Sr₆N₂PSb (space group P4/mmm, no. 123)
functional: PBE+D3(BJ)
remark: doubtful: it includes the strain energy of another functional's geometry
ΔEf: -0.96 eV per atom

Ge4TeS3Se4 (space group P3m1)
functional: PBEsol
ΔEf: -0.16 eV per atom

DyFe4Ge2 (space group P42/mnm)
functional: PBE
ΔEf: -0.30 eV per atom

GeSb₇ (space group R3m, no. 160)
functional: PBE
ΔEf: 0.05 eV per atom

LaCeH6 (space group R-3m)
functional: PBEsol
ΔEf: -0.58 eV per atom

GdInGa₂O₆ (space group Cm, no. 8)
functional: SevenNet-l3i5 (machine-learned potential)
ΔEf: -2.08 eV per atom

TlBPAs (space group R3m)
functional: LDA
ΔEf: 0.35 eV per atom

La₂RuAlO₆ (space group R3̄, no. 148)
functional: SevenNet-l3i5 (machine-learned potential)
ΔEf: -2.68 eV per atom

LaLuTaNbO₈ (space group P2, no. 3)
functional: r²SCAN
ΔEf: -3.50 eV per atom

MnZnTe2 (space group P-4m2)
functional: PET-OMat-S (machine-learned potential)
remark: not the ground state
ΔEf: -0.29 eV per atom

Pb₆Se₅Te (space group P6̄m2, no. 187)
functional: PET-OMat-S (machine-learned potential)
ΔEf: -0.46 eV per atom

Ga3AlN2P2 (space group P3m1)
functional: PBE
ΔEf: -0.33 eV per atom

cadmium metastannate (space group R3c, no. 161)
functional: PBEsol
ΔEf: -1.50 eV per atom

Na₄Mg₂CS₂ (space group P4/mmm, no. 123)
functional: PBEsol
remark: doubtful: it includes the strain energy of another functional's geometry
ΔEf: -0.15 eV per atom

GdMnGe2 (space group Immm)
functional: PBE+U
ΔEf: -0.47 eV per atom

As₈Te₉ (space group R3̄m, no. 166)
functional: MACE-MPA-0 (machine-learned potential)
remark: doubtful: it includes the strain energy of another functional's geometry
ΔEf: 0.00 eV per atom

HfMo₃S₈ (space group P6̄m2, no. 187)
functional: PBE+D3(BJ)
ΔEf: -1.07 eV per atom

Ga₂AlBSb₄ (space group Pm, no. 6)
functional: PBE
ΔEf: 0.08 eV per atom

Sr₂SnHfO₆ (space group P4/mmm, no. 123)
functional: TPSS
remark: doubtful: it includes the strain energy of another functional's geometry
ΔEf: -2.86 eV per atom

GeZnO2 (space group P4/nmm)
functional: PBE
remark: doubtful: it includes the strain energy of another functional's geometry
ΔEf: -1.06 eV per atom

gallium phosphide (space group P6₃/mmc, no. 194)
functional: r²SCAN
remark: doubtful: it includes the strain energy of another functional's geometry
ΔEf: 0.01 eV per atom
experiment: GaP (F-43m): formation enthalpy -103.8 kJ/mol (from red phosphorus)

rocksalt strontium selenide
functional: PBE+D3
ΔEf: -2.11 eV per atom
experiment: formation enthalpy -395.8 kJ/mol (single crystal, 298.15 K, re-evaluated from original calorimetric data, solution calorimetry)

Pt3PdGeSi3 (space group Pm)
functional: r²SCAN
ΔEf: -0.61 eV per atom

KCu₃O₂ (space group R3̄m, no. 166)
functional: SevenNet-l3i5 (machine-learned potential)
ΔEf: -0.64 eV per atom

BiSbTe₃ (space group C2/m, no. 12), C2/m atomic arrangement with 67% mixed pairs
functional: MACE-MPA-0+D3(BJ) (machine-learned potential)
ΔEf: -0.20 eV per atom

BaSrNI (space group R3m, no. 160)
functional: revTPSS
ΔEf: -1.16 eV per atom

TiMn₂ Laves phase
functional: PBEsol
ΔEf: -0.33 eV per atom
experiment: formation enthalpy -86.75 kJ/mol, or -0.2997 eV/atom (298 K, drop calorimetry)

Sb2Se (space group I41/amd)
functional: PBEsol
ΔEf: -0.09 eV per atom

Y₂HfTiO₇ (space group C2/m, no. 12), C2/m atomic arrangement with 100% mixed pairs
functional: MACE-MPA-0 (machine-learned potential)
ΔEf: -3.58 eV per atom

PtPdAuCd (space group P2/m, no. 10)
functional: WC
remark: doubtful: it includes the strain energy of another functional's geometry
ΔEf: -0.20 eV per atom

Co₃Zn₂C (space group P4₃32, no. 212)
functional: PBE
ΔEf: 0.02 eV per atom

ZnCdNb₂O₇ (space group Imma, no. 74)
functional: MACE-MPA-0 (machine-learned potential)
ΔEf: -2.16 eV per atom